{"compound": "Br3CsI3RbTi", "space_group": "C2, monoclinic", "method": "PET-OMAD-S (machine-learned potential)", "lowest Γ-point phonon frequency excluding acoustic modes (imaginary reported as negative) [cm-1]": 11.80}
{"compound": "O6SnSr2Ti", "space_group": "P4/mmm, tetragonal", "method": "MACE-MPA-0 (machine-learned potential)", "cell volume per atom [Å³/atom]": 13}
{"compound": "cinnabar HgTe", "system": "at 2 gigapascals", "method": "r²SCAN", "remark": "without LO-TO splitting", "maximum zone-center phonon frequency (no LO-TO splitting) [cm-1]": 172, "experiment": "HgTe (zinc blende, F-43m): highest zone-centre phonon = 116 cm⁻¹ (film, 1.5 K, resonant Raman scattering)"}
{"compound": "B2 RuSc", "space_group": "Pm-3m, cubic", "system": "at 8 gigapascals", "method": "TPSS", "remark": "without LO-TO splitting", "maximum zone-center phonon frequency (no LO-TO splitting) [cm-1]": 242}
{"compound": "Al5Nb", "space_group": "P-3m1, trigonal", "method": "GGA-PBEsol", "density of states N(E) averaged over approximately EF ± 0.4 eV [states/eV per atom]": 0.476}
{"compound": "Nb2AsP", "space_group": "Imm2", "system": "-0.8% biaxial strain in the (001) plane", "method": "GGA-PBEsol", "first-shell As bond distance (max.) [angstrom]": 2.598, "lattice strain perpendicular to the (001) planes [%]": 0.823}
{"compound": "In2AlAs2Sb", "space_group": "Imm2", "system": "-3% uniaxial strain along [001]", "method": "rev-vdW-DF2", "remark": "doubtful: the gap is so narrow that the bands may be crossed or inverted", "calculated band gap [eV]": 0.1}
{"compound": "tetragonal WO3", "space_group": "P4/ncc", "method": "GGA-PBEsol", "remark": "doubtful: it includes the strain energy of another functional's geometry", "enthalpy of formation [eV atom⁻¹]": -2.2, "experiment": "WO3 (yellow, P21/c): formation enthalpy = -840 kJ/mol (298 K)"}